At the r2SCANh level, TiSn2O4 [P42/mbc] shows a volume per atom of 15.3 Å3/atom.

At the r2SCAN+rVV10 level, AgCuTiTe3 [C2/m] shows a volume per atom of 24.6 Å3/atom.

According to r2SCAN meta-GGA, CuGa3 [Immm] has a volume per atom of 16.7 Å3/atom.

At the r2SCAN0 level, orthorhombic perovskite ScAlO3 shows a volume per atom of 9.1 Å3/atom. Measurements on ScAlO3 (Pnma) find a volume of 9.30 Å³/atom (293 K, diffraction).

According to HSE06+D3, AgBi4Te7 [P-3m1] has a volume per atom of 30.4 Å3/atom.

At the r2SCAN+rVV10 level, Na7Cd5 [C2/m] shows a volume per atom of 26.8 Å3/atom.

According to HSE06 hybrid DFT, NaP [P212121] has a volume per atom of 21.4 Å3/atom. In experiments on NaP (P212121), the volume is 21.60 Å³/atom (diffraction).

At the r2SCAN meta-GGA level, La6Pd13Zn4 [Im-3m] shows a volume per atom of 19.9 Å3/atom.

According to r2SCAN meta-GGA, Y2Mn2O7 [Fd-3m] has a volume per atom of 11.0 Å3/atom. Experiment gives Y2Mn2O7 (Fd-3m) a volume of 11.06 Å³/atom (298 K, diffraction).

According to r2SCANh, LiZnBO3 [Cc] has a volume per atom of 9.7 Å3/atom.

According to r2SCAN meta-GGA, Ce2Si2O7 [P21/c] has a volume per atom of 14.1 Å3/atom. In the lab, it shows a volume of 14.09 Å³/atom (298 K, diffraction).

At the r2SCAN+rVV10 level, Al2TeSe4 [I4/m] shows a volume per atom of 25.9 Å3/atom.

According to r2SCANh, okayamalite (Ca2SiB2O7) has a volume per atom of 10.0 Å3/atom. In the lab, it shows a volume of 10.19 Å³/atom (diffraction).

According to r2SCAN meta-GGA, CaGa4 [I4/mmm] has a volume per atom of 19.8 Å3/atom.

According to r2SCAN+rVV10, Ba5CrN5 [C2/m] has a volume per atom of 24.4 Å3/atom.

At the r2SCAN+rVV10 level, KPd2As2 [I4/mmm] shows a volume per atom of 20.0 Å3/atom.

According to r2SCAN meta-GGA, Sr2GaNbO6 [I4/m] has a volume per atom of 12.3 Å3/atom.

At the r2SCAN+rVV10 level, Tm2Hg [Pnma] shows a volume per atom of 25.5 Å3/atom.

According to r2SCAN+rVV10, YCu2Sb2 [Cmcm] has a volume per atom of 20.3 Å3/atom.

According to r2SCAN meta-GGA, LuMgCrS4 [Imma] has a volume per atom of 21.1 Å3/atom.

According to HSE06 hybrid DFT, CuGa2AsTe2 [I-4m2] has a volume per atom of 26.0 Å3/atom.

At the r2SCAN+rVV10 level, SrRhBi2 [Immm] shows a volume per atom of 27.1 Å3/atom.

According to DFT (PBEsol), Sc3AlB4 [Pmmm] has a volume per atom of 11.9 Å3/atom.

At the r2SCAN+rVV10 level, PTeS3 [P21/m] shows a volume per atom of 23.6 Å3/atom.

At the r2SCAN meta-GGA level, CuInTeS [Cc] shows a volume per atom of 25.4 Å3/atom.

At the r2SCAN meta-GGA level, Zr3AlN [Cmcm] shows a volume per atom of 17.5 Å3/atom.

At the r2SCAN meta-GGA level, Ba3SrTa2O9 [P63/m] shows a volume per atom of 16.5 Å3/atom. Measurements on it find a volume of 16.35 Å³/atom (diffraction).

At the r2SCAN meta-GGA level, ErZn2 [Imma] shows a volume per atom of 19.1 Å3/atom.

At the r2SCAN+rVV10 level, Ba3Ag2Au3 [P-62m] shows a volume per atom of 30.5 Å3/atom.

According to r2SCAN meta-GGA, γ-TiH [P42/mmc] has a volume per atom of 9.9 Å3/atom.

At the r2SCAN meta-GGA level, Dy2Cr2Fe12Al3 [R-3m] shows a volume per atom of 13.9 Å3/atom.

At the HSE06+D3 level, AgCuCdGeSe4 [I-4] shows a volume per atom of 23.8 Å3/atom.